Computed values

Sr3WO6 (space group Fm-3m) | HSE06 | theoretical least direct gap 4.33 eV | density 5.90 g/cm³ | energy above competing phases 137 meV/atom
CsPbSb (space group C2/m) | HSE06 | theoretical band gap 0.0 eV
CoAsS (space group P213) | r²SCAN | density 6.41 g/cm³ | energy above competing phases 12 meV/atom | cohesive energy 3.99 eV/atom; vs expt.: density 6330 kg/m³ (cobaltite)
RbMn2RuO6 (space group C2/m) | r²SCAN (remark: the magnetic order is undecided) | largest atomic moment 2.97 μB | magnetisation 0.00 T | lead of parallel spins over the best other order -24 meV per magnetic atom
Cs3Al2F9 (space group R3m) | LDA | volume 17 Å³ per atom; vs expt.: Cs3Al2F9 (P63/mmc): volume 17.80 Å³/atom (295 K, diffraction)
Zn4SbPI2 (space group I-4) | HSEsol | formation energy -0.4 eV per atom
Cu2NiO4 (space group P-1) | r2SCAN+U | volume 10 Å³ per atom
Hf2W2SiH5 (space group P4/nmm) | HSE06 | theoretical band gap 0.0 eV
HfZrO4 (space group P-4m2) | r²SCAN | magnetic moment 0.0 μB per atom
Pb2ScTaO6 (space group R3) | PBE | magnetic moment 0.0 μB per atom
Rb2KAu6 (space group P4/mmm) | r²SCAN | magnetic moment 0.0 μB per atom
MgTi2Pd2 (space group I4/mmm) | r²SCAN | bulk modulus 128 GPa
Zn2GaAlTe4 (space group Ama2) | r²SCAN | formation energy -0.4 eV per atom
Pb2ZnWO6 (space group Cm) | an optimally tuned hybrid (PBE-based) | tuned share of exact exchange at short range 20.5 % | spread of the Wannier function that it's tuned on 1.39 Å²
MnGe(BO3)2 (space group R-3) | r2SCAN+U | theoretical least direct gap 4.00 eV
Hf2PtAl3 (space group P63/mmc) | r²SCAN | density 10.45 g/cm³ | energy above competing phases -6 meV/atom | cohesive energy 5.68 eV/atom | states at Fermi level 0.71 per eV per atom